Simulation summary

With PBE+U, we obtain for CdV2B2O7 (space group R-3c) a net magnetic moment of 0.00 μB/atom.

Calculations on BeAl2CSi (space group P3m1) (at 3 GPa) with DFT (PBE) yield a density of states within about 0.2 eV of the Fermi level of 0.116 states/eV per atom.

Calculations on L12 AgPt3 (space group Pm-3m) (-4.5% uniaxial strain along [001]) with r2SCAN meta-GGA yield a density of states within about 0.2 eV of the Fermi level of 0.842 states/eV per atom, a mean Fermi velocity of 4.394 10⁵ m/s, an energy relative to the unstrained cell of 9.867 meV/atom and a uniaxial stress, positive in tension of -4.045 GPa.

With SevenNet-0 (machine-learned potential), we obtain for HfZrGe2O8 (space group I-4) (-2% biaxial strain in the (001) plane) a volume of 10.5 Å³/atom.

Calculations on InGa2PBi2 (space group I-4m2) (-1.5% biaxial strain in the (001) plane) with PET-OMAD-S (machine-learned potential) yield a volume of 28.8 Å³/atom.

Calculations on a sheet of GaS (+1.2% biaxial strain in its plane) with HSE06@PBE yield an electron affinity of 3.83 eV.

As measured, unstrained SiO2 (C2221) has a volume of 15.08 Å³/atom (diffraction). Calculations on SiO2 (space group C2221) (+3% uniaxial strain along [001]) with WC (remark: doubtful: this method may have relaxed the cell to another structure than the given one) yield a volume of 16.1 Å³/atom.

With DFT (PBEsol), we obtain for HfZr2CN2 (space group P3m1) (-1.2% uniaxial strain along [0001]) a density of states within about 0.2 eV of the Fermi level of 0.281 states/eV per atom, an energy relative to the unstrained cell of 2.096 meV/atom and a uniaxial stress, positive in tension of -4.678 GPa.

Calculations on GeSSe (space group P3m1) with DFT-LDA (remark: without LO-TO splitting) yield a highest zone-center phonon frequency of 379 cm-1.

Calculations on Al4TeSe2S (space group P3m1) (on the lattice of Ga4TeSe2S) with PET-MAD-S 1.6+D3(BJ) (machine-learned potential) (remark: without LO-TO splitting) yield a highest zone-center phonon frequency of 457 cm-1.

As measured, Si3N4 (amorphous) has an electron mass of 0.5 m_e (film, approximate value). Calculations on beta-Si3N4 (-0.5% biaxial strain in the (10-10) plane) with PBE+D3(BJ) yield a mean electron effective mass of 0.50 m_e.

Calculations on NaInCl4 (space group R-3m) with DFT (PBEsol) (remark: doubtful) yield a hole mass (harmonic mean over directions) of 1.706 m_e.

With DFT (PBEsol), we obtain for NaZnP (space group P4/nmm) (+3% uniaxial strain along [001]) a lowest optical phonon at the zone centre (negative if imaginary) of 109.8 cm⁻¹.

With PET-OMAD-S (machine-learned potential), we obtain for stannite Cu2HgSiTe4 (space group I-42m) a formation energy of -0.07 eV/atom.

With r2SCAN meta-GGA, we obtain for NaBiSeTe (space group R3m) a calculated smallest direct gap of 1.775 eV.

With DFT (PBE), we obtain for Ti2CuAl (space group P4/mmm) a density of 5.050 g/cm³, a mean distance to the nearest neighbour of 2.756 Å, a lattice constant a of 3.897 Å, a lattice constant c of 4.032 Å and a mean distance from the Ti site to its 12 nearest neighbours of 2.788 Å.